Q: What does r2SCAN0 give for CoBr2 [P-3m1]?
A: The elastic tensor component C$_{33}$ is 10.9 GPa, the elastic tensor component C$_{44}$ is 3.0 GPa and the elastic tensor component C$_{66}$ is 23.3 GPa.

In the lab, TiSe2 (P-3m1) shows a C33 of 39 GPa, a C44 of 14.3 GPa (trigonal, single crystal, inelastic neutron scattering) and a C66 of 39 GPa (trigonal, single crystal, inelastic neutron scattering).
Task: estimate the optB88-vdW result for 1T-TiSe$_2$.
Answer: elastic tensor component C$_{33}$ 39.1 GPa, elastic tensor component C$_{44}$ 13.6 GPa and elastic tensor component C$_{66}$ 42.1 GPa

Q: What does HSE06+D3 give for WB$_4$ [P6$_3$/mmc]?
A: The elastic tensor component C$_{33}$ is 1105 GPa, the elastic tensor component C$_{44}$ is 197 GPa and the elastic tensor component C$_{66}$ is 246 GPa.

Q: What does OFR2 give for V$_2$AlC MAX phase?
A: The elastic tensor component C$_{33}$ is 344 GPa, the elastic tensor component C$_{44}$ is 157 GPa and the elastic tensor component C$_{66}$ is 131 GPa.

Experiment gives KI (Fm-3m) a C44 of 3.7 GPa (cubic, single crystal, 298 K).
Task: estimate the r2SCAN+D4 result for NaCl-type KI.
Answer: elastic tensor component C$_{33}$ 32.6 GPa, elastic tensor component C$_{44}$ 3.9 GPa and elastic tensor component C$_{66}$ 3.9 GPa

Experimentally, Sc (P63/mmc) has a C33 of 106.2 GPa (single crystal, 300 K), a C44 of 27.7 GPa (single crystal) and a C66 of 29.8 GPa (hcp, 300 K).
Q: What does optB86b-vdW give for hcp Sc?
A: The elastic tensor component C$_{33}$ is 106 GPa, the elastic tensor component C$_{44}$ is 31.5 GPa and the elastic tensor component C$_{66}$ is 33.2 GPa.

Q: What does rVV10 give for SmAlO3 [Pnma]?
A: The elastic tensor component C$_{33}$ is 363 GPa, the elastic tensor component C$_{44}$ is 135 GPa and the elastic tensor component C$_{66}$ is 139 GPa.

In the lab, CuZn (Pm-3m) shows a C44 of 82.4 GPa (single crystal).
Task: estimate the optB86b-vdW result for β-brass (CuZn) [Pm-3m].
Answer: elastic tensor component C$_{33}$ 132 GPa, elastic tensor component C$_{44}$ 86.3 GPa and elastic tensor component C$_{66}$ 86.3 GPa

Task: estimate the DFT-HSE06 result for layered lithium cobaltate.
Answer: elastic tensor component C$_{33}$ 251 GPa, elastic tensor component C$_{44}$ 62.8 GPa and elastic tensor component C$_{66}$ 156 GPa

Q: What does BEEF-vdW give for ulexite (NaCaB$_5$O$_6$(OH)$_6$·5H$_2$O)?
A: The elastic tensor component C$_{33}$ is 52.5 GPa, the elastic tensor component C$_{44}$ is 14.8 GPa and the elastic tensor component C$_{66}$ is 6.6 GPa.

Experiment gives Ti (P63/mmc) a C33 of 181 GPa (hcp), a C44 of 46.7 GPa (hcp, single crystal, 298 K) and a C66 of 35.2 GPa (hexagonal, single crystal, 298 K).
Q: What does PBE+D3 give for hcp Ti?
A: The elastic tensor component C$_{33}$ is 204 GPa, the elastic tensor component C$_{44}$ is 44.4 GPa and the elastic tensor component C$_{66}$ is 50.4 GPa.

Q: What does DFT-PBE give for filled skutterudite PrFe$_4$P$_{12}$?
A: The elastic tensor component C$_{33}$ is 322 GPa, the elastic tensor component C$_{44}$ is 114 GPa and the elastic tensor component C$_{66}$ is 114 GPa.

Task: estimate the DFT-r2SCAN result for PdH [Fm-3m].
Answer: elastic tensor component C$_{33}$ 211 GPa, elastic tensor component C$_{44}$ 63.7 GPa and elastic tensor component C$_{66}$ 63.7 GPa

Q: What does HSEsol give for AuGa2 [Fm-3m]?
A: The elastic tensor component C$_{33}$ is 116 GPa, the elastic tensor component C$_{44}$ is 38.0 GPa and the elastic tensor component C$_{66}$ is 38.0 GPa.

Task: estimate the vdW-DF-cx result for PrRu4P12 [Im-3].
Answer: elastic tensor component C$_{33}$ 313 GPa, elastic tensor component C$_{44}$ 104 GPa and elastic tensor component C$_{66}$ 104 GPa

In experiments on Fe2O3 (R-3c), the C33 is 299.2 GPa (single crystal, 298 K, ultrasonic), the C44 is 85 GPa (α, 300 K) and the C66 is 93.5 GPa (hematite, single crystal).
Q: What does vdW-DF3-opt2 give for α-Fe$_2$O$_3$?
A: The elastic tensor component C$_{33}$ is 269 GPa, the elastic tensor component C$_{44}$ is 70.0 GPa and the elastic tensor component C$_{66}$ is 77.9 GPa.